DFT results

## metallic silver (Fm3̄m, cubic)
DFT (PBEsol) results
electronic DOS in a window of about ±0.2 eV centered on the Fermi energy: 0.263 states/eV per atom
average Fermi velocity: 14.16 10⁵ m/s
VRH shear modulus G: 35.66 GPa
E_Hill: 97.33 GPa
C11: 145.0 GPa
C12: 107.0 GPa
measured: shear modulus = 30.3 GPa (fcc), Young's modulus = 82.7 GPa (293 K, isotropic aggregate), C11 = 124 GPa (single crystal, 300 K), C12 = 89.7 GPa (single crystal, 293 K, isothermal)

## BiVS4 (P2/m), -0.75% uniaxial strain along [010]
PBE+D3(BJ) results
distance from bismuth to the furthest atom in its first coordination sphere: 2.720 Å
mean ε_trans: 0.177 %